## RuCo$_4$Ni (Amm2)
SevenNet-l3i5 (machine-learned potential) results
polycrystalline shear modulus in the Voigt-Reuss-Hill approximation: 79.33 GPa
VRH-averaged elastic modulus E: 211.2 GPa
Hill-averaged Poisson ratio: 0.331
longitudinal wave velocity of the polycrystalline aggregate: 5.669 km/s
v$_t$ (polycrystal): 2.849 km/s
Debye temperature (elastic): 425.2 K

## Ag2Si3 (P63/mmc)
LDA results
N(E) within ~0.2 eV of E$_F$: 0.358 states/eV per atom

## FeNi$_3$ (I4/mmm)
PBEsol results
average volume per atom: 10.6 A^3/atom
experiment: FeNi3 (Pm-3m): volume 11.14 Å³/atom (diffraction)

## MoAu$_7$ (P$\bar{6}$m2)
r2SCAN results
average volume per atom: 17.3 A^3/atom

## Cd$_2$Pb (Fm$\bar{3}$m), in the unit cell of Mg$_2$Pb
PBEsol results
minimum optical phonon frequency ω$_{min}$ at the Γ point (imaginary modes negative): 87.74 1/cm

## indium fluoride (Pm$\bar{3}$m)
PBEsol results
minimum optical phonon frequency ω$_{min}$ at the Γ point (imaginary modes negative): 101.8 1/cm
average high-frequency dielectric constant: 2.131
polarization-averaged long-wavelength refractive index: 1.460
Δn (n$_e$ − n$_o$): 0.000
experiment: InF3 (R-3c): refractive index 1.453 (at 589 nm)

## Sc$_3$N (R$\bar{3}$c), -1% (10$\bar{1}$0) biaxial strain
PBEsol results
calculated band gap E$_g$: 0.00 eV

## La$_2$C$_2$N$_4$O (C2/c)
HSE06 results
calculated lowest direct bandgap: 4.792 eV

## Co2Cu3Al3 (Pmmm)
PBEsol results
calculated band gap E$_g$: 0.00 eV

## PbCd2STe2 (Imm2), +0.5% biaxial strain in the (001) plane
r2SCAN results
calculated lowest direct bandgap: 1.582 eV

## W$_5$Co (Cmmm)
r2SCAN results
average volume per atom: 15.2 A^3/atom

## Ta$_2$Re$_4$Mo (C2/m)
HSE06 results
average volume per atom: 15.6 A^3/atom

## indium bismuthide (P4/nmm), uniaxially strained by -1% along [110]
r2SCAN results
average lateral strain: 0.542 %

## Ag$_5$Cu$_3$ (P2/m), +0.8% (001) biaxial strain
PET-OMAD-S (machine-learned potential) results
energy relative to the unstrained structure: 0.783 meV atom⁻¹
average in-plane stress (tensile positive): 1.059 GPa

## BaCaPCl (R3m)
PET-MAD-S 1.6 (machine-learned potential) results
bulk modulus B$_0$: 33 GPa

## C$_2$H$_4$N$_2$S$_2$ (P2$_1$/c)
MN12-SX results
calculated band gap E$_g$: 3.21 eV

## In$_5$AsSb$_4$ (R3m)
optB88-vdW results
N(E) within ~0.2 eV of E$_F$: 0.055 states/eV per atom

## La$_3$B$_2$C$_2$N$_2$ (C2/m)
HSE06 results
remark: doubtful: it includes the strain energy of another functional's geometry
E$_{form}$: -0.85 eV/atom

## CoIrNi2Cu2 (C2/m)
PBEsol results
N(E) within ~0.2 eV of E$_F$: 1.194 states/eV per atom
spin polarization P close to the Fermi level: -47.77 %
maximum local spin moment: 1.684 Bohr magnetons

## Li$_8$SnGeO$_8$ (Amm2)
r2SCAN results
first-shell Ge bond distance (max.): 1.783 Å

## Mn$_2$IrCo$_2$PdGa$_2$ (P4mm)
r2SCAN results
average volume per atom: 13.3 A^3/atom

## Ga$_2$S$_2$Te (R$\bar{3}$m), (0001) plane strained biaxially by -3%, remaining dimensions unchanged
HSE06+D3(BJ) results
calculated band gap E$_g$: 0.00 eV

## C11H7AuIN (P-1), at 2 GPa
r2SCAN+D3(BJ) results
first-shell H bond distance (max.): 1.082 Å
volume strain ε$_V$: -11.74 %

## Zr$_5$TaSiC$_3$ (P3m1), in the unit cell of Ti$_5$TaSiC$_3$
PBEsol results
N(E) within ~0.2 eV of E$_F$: 0.434 states/eV per atom